Calculated properties

Formula  Space group  System  Method  Remark  Result  lab value
Al$_{2}$YLaO$_{6}$  I$\bar{4}$2m  -  AM05  -  hole mass (harmonic mean over directions) 1.082 m_e  -
HfSi$_{7}$C$_{8}$  P3m1  -  DFT (PBEsol)  -  hole mass (harmonic mean over directions) 0.824 m_e  -
BiCdO$_{2}$Cl  P2$_{1}$/m  uniaxial [001] strain of -0.5%  PBE+D3(BJ)  doubtful  hole mass (harmonic mean over directions) 2.207 m_e  -
ordered Sn$_{0.75}$Ge$_{0.25}$O$_{2}$  Pmmm  shear strain of +0.75% between the [001] and [010] directions  DFT (PBE)  -  hole mass (harmonic mean over directions) 1.664 m_e; energy relative to the unstrained cell 0.074 meV/atom; shear stress 0.285 GPa  -
zinc-blende GaN  F-43m  at 3 GPa  WC  -  hole mass (harmonic mean over directions) 0.364 m_e  GaN (hexagonal, P63mc) at ambient pressure: hole mass 0.8 m_e (300 K)
ordered Mg$_{0.75}$Cd$_{0.25}$S  P$\bar{4}$3m  ε$_{biax}$ = -1.5% in the (111) plane  GLLB-SC  -  hole mass (harmonic mean over directions) 0.713 m_e  -
half-Heusler titanium cobalt antimonide  -  -  r2SCAN+rVV10  -  hole mass (harmonic mean over directions) 0.712 m_e  hole mass 1.9 m_e (half-Heusler C1b, single crystal, heavy holes, ARPES)
CsAuC2N2  R-3  -  r2SCAN meta-GGA  -  hole mass (harmonic mean over directions) 1.813 m_e  -
Y₂HfTiO₇  C2/m, No. 12  C2/m-ordered, unlike-pair fraction 100%  WC  -  hole mass (harmonic mean over directions) 1.553 m_e; energy relative to the Cm order -0.012 meV/atom  -
Sn$_{3}$S$_{5}$Se  P3m1  -  r2SCAN+D3(BJ)-ATM+SOC  -  hole mass (harmonic mean over directions) 0.525 m_e  -
mercurous bromide (HgBr)  I4/mmm  uniaxial [100] strain of +0.8%  rev-vdW-DF2  doubtful  hole mass (harmonic mean over directions) 0.653 m_e  -
titanium orthosilicate (TiSiO$_{4}$)  Cmmm  -  PBEsol+U  -  hole mass (harmonic mean over directions) 1.599 m_e  -